Measurements on unstrained BN (F-43m) find an electronic permittivity of 4.5. When cubic BN (uniaxial [110] strain of +1.2%) is calculated with DFT (PBE), the softest optical mode frequency at q = 0 (negative if unstable) is 994.8 1/cm and the ε_∞ (isotropic average) is 4.626.
We ran WC on TiIr2PtSi4 [Pm] (-3% uniaxial strain along [010]) and found that its density of states within about 0.2 eV of the Fermi energy is 0.477 states/eV per atom.
When Mg2SmNd [Fm-3m] (same cell size and shape as Li2SmNd) is calculated with r2SCAN meta-GGA, the magnetic moment per atom is 2.6 μB/atom.
We ran PBEsol0 on SnSi2C3 [P3m1] (-3% biaxial strain in (0001), no Poisson relaxation) and found that its calculated E_g is 1.4 eV.
When HfMoN2 [P-3m1] is calculated with DFT-LDA, the a is 2.908 Å, the lattice parameter c is 5.730 Å, the crystal density is 11.97 g cm⁻³, the ⟨d_NN⟩ is 2.193 Å, the minimum distance from Hf to its nearest neighbors is 2.235 Å and the longest Hf bond length in the first coordination shell is 2.235 Å.
We ran MACE-MPA-0 (machine-learned potential) on InCuAl2O4 [P-6m2] and found that its arithmetic mean of the Voigt and Reuss shear moduli is 76.00 GPa, its Hill Young's modulus E_H is 193.8 GPa, its elastic stiffness constant C11 is 270.7 GPa, its elastic stiffness constant C12 is 96.14 GPa, its elastic stiffness constant C13 is 42.73 GPa and its elastic stiffness constant C33 is 392.9 GPa.
When Ge2SeTe [R-3m] is calculated with SCAN, the calculated E_g is 0.3 eV.
We ran r2SCAN0 on Hf2TiS6 [C2/m] and found that its calculated E_g (direct) is 2.317 eV.
When Li2SiO3 (Cmc21) is measured, the static permittivity is 6.7 (1 kHz to 10 MHz). We ran DFT-LDA on Li2SiO3 [Cmc21] and found that its low-frequency dielectric constant is 6.
When PtNi3Ti2Si2 [Pm] is calculated with DFT (PBEsol), the volume per atom is 13 Å³/atom.
When HfZr3O8 [Amm2] (uniaxial [001] strain of -4.5%) is calculated with PET-MAD-S 1.6 (machine-learned potential), the strain energy per atom is 23.31 meV/atom and the uniaxial normal stress (compression negative) is -15.72 GPa.
We ran r2SCAN meta-GGA on ScNbO4 [P-4m2] and found that its volume per atom is 11 Å³/atom.
We ran rev-vdW-DF2 on GaIn3Sb4 [Amm2] and found that its formation energy per atom is -0.1 eV per atom.
When a two-dimensional crystal of PbBi2Te4 is calculated with DFT (PBE), the mean 2D Young's modulus is 68.88 N/m.
We ran rVV10 on KAl2Ga [F-43m] and found that its volume per atom is 23 Å³/atom.
We ran r2SCAN meta-GGA on Ga8P7As [Cm] and found that its crystal density is 4.297 g cm⁻³, its ⟨d_NN⟩ is 2.363 Å, its a is 13.41 Å, its lattice parameter b is 7.744 Å, its lattice parameter c is 6.705 Å and its cell angle beta (conventional cell) is 109.5 deg.